Calculated properties

## chromic sulfate in R$\bar{3}$
r2SCAN+rVV10 results
site-resolved spin magnetic moment of Cr: 2.40 μ_B

## intermetallic CePt in Cmcm
PET-OMATPES (a learned potential that was trained on r2SCAN), at its own relaxed structure and not DFT's results
volume: 24.1 A^3/atom
experimental value: volume 23.78 Å³/atom (diffraction)

## β-GaS in P63/mmc, on the r2SCAN+rVV10 structure
RPA results
heat of formation: -0.81 eV/atom
experimental value: formation enthalpy -194.1 kJ/mol (298 K)

## rock salt europium selenide
hybrid DFT (HSE06) results
heat of formation: -2.24 eV/atom
experimental value: formation enthalpy -450.4 kJ/mol (298.15 K, derived from mean atomisation enthalpy, Knudsen effusion mass spectrometry)